Computed values

| crystal | space group | system | functional | remark | result | experimental value |
|---|---|---|---|---|---|---|
| LiAlS₂O₈ | C2/m, monoclinic | - | r2SCAN+D3(BJ) | - | harmonic average of the effective mass of holes over crystal directions 1.821 m₀ | - |
| InGeSb | P3m1, trigonal | - | PBEsol+D3(BJ) | - | near-Fermi-level density of states (DOS, window half-width ≈ 0.4 eV) 0.344 states/eV per atom | - |
| GaAlN₂ (gallium aluminum nitride) | P4/nmm, tetragonal | at 10 GPa | SG4 | - | mean atomic volume 9 Å³ per atom | - |
| Yb-Co compound YbCo₂ | Fd3̄m, cubic | +2% biaxial strain parallel to (001) | DFT (r2SCAN) | - | lowest optical phonon frequency at Γ (imaginary shown as negative) 115.3 1/cm | - |
| Ba2Cd2Au4ZnAg | C222 | - | DFT (LDA) | doubtful: it includes the strain energy of another functional's geometry | E_form -0.4 eV per atom | - |
| LaBiO2Se | I4mm | - | B3PW91 | - | theoretical minimum direct band gap 2.719 eV | - |
| β1-Cu₃Al | - | +1% biaxial strain parallel to (111) | DFT (LDA) | - | lowest optical phonon frequency at Γ (imaginary shown as negative) 163.7 1/cm | - |
| Sr-Au-Sn compound SrAuSn | P4/nmm, tetragonal | - | DFT (LDA) | - | theoretical band gap 0.0 eV | - |
| Ta-Co compound Ta₂Co | I4/mcm, tetragonal | - | SevenNet-l3i5 (machine-learned potential) | - | maximum phonon frequency at Γ (simulation cell) 248.4 1/cm | - |
| PtCoGeSi | Pmn21 | - | DFT (r2SCAN) | - | mean atomic volume 14 Å³ per atom | - |
| MgSc₂SnN₄ (magnesium scandium tin nitride) | I4̄2m, tetragonal | - | PET-OMat-S (machine-learned potential) | without LO-TO splitting | top zone-centre optical mode 610 1/cm | - |
| SiS₂ (silicon disulfide) | Pnnm, orthorhombic | - | DFT (r2SCAN) | - | mean atomic volume 17 Å³ per atom | SiS2 (I-42d): volume = 21.34 Å³/atom (diffraction) |